Within AM05, cubic double perovskite O₆Sr₂WZn is found to have a volume of 12.6 Å³/atom. Experiment gives it a volume of 12.59 Å³/atom (diffraction). Within DFT (PBEsol), FeCoPtPd in Pmmm (on the lattice of FeCoPtNi) is found to have a mean distance to the nearest neighbour of 2.543 Å and a mean distance from the Pd site to its 12 nearest neighbours of 2.564 Å. Within rev-vdW-DF2, O₃Se in P-42₁c (at 2 GPa) is found to have a volume of 13.8 Å³/atom. Experimentally, O3Se (P-421c) at ambient pressure has a volume of 15.32 Å³/atom (diffraction). Within SevenNet-0 (machine-learned potential), Ag3SO3F3 in R3 is found to have a lowest optical phonon at the zone centre (negative if imaginary) of 15.81 cm⁻¹. HS₂V in R3m was studied in DFT-LDA, where its hole mass (harmonic mean over directions) equals 1.990 m_e. Ag3P11 in Cm (+2% biaxial strain in the (100) plane) was studied in r2SCAN meta-GGA, where its onset of strong absorption (10 per μm) equals 2.001 eV, its reflectance at 589 nm equals 37.41 %, its refractive index at 589 nm equals 4.056, its extinction coefficient at 589 nm equals 0.601, its refractive index at 193 nm equals 1.865 and its extinction coefficient at 193 nm equals 2.090. Within PBEsol+DMFT, C₄MoSi₂Ta in P3m1 is found to have a largest lasting moment of a d shell in the paramagnet of 0.191 μB, a largest instantaneous moment of a d shell of 1.747 μB and a mass enhancement of the quasiparticles of 1.109. Within r2SCAN meta-GGA, Cs2NaVClF5 in I4mm (spins ferromagnetic) is found to have a magnetic moment of 0.20 μB/atom. C₁₈H₁₆N₄O₂ in P-1 (at 6 GPa) was studied in optB86b-vdW (remark: doubtful), where its hole mass (harmonic mean over directions) equals 2.882 m_e. Within vdW-DF2, SeSn₃Te₂ in C2/c (remark: doubtful: it includes the strain energy of another functional's geometry) is found to have a formation energy of -0.29 eV/atom. Within PET-OMat-S (machine-learned potential), Al₅Ni₃ in C2/m (-1.5% biaxial strain in the (001) plane) is found to have a volume of 13.1 Å³/atom. NiPtSi2 in Pmn21 was studied in DFT (PBEsol), where its density of states within about 0.2 eV of the Fermi level equals 0.252 states/eV per atom.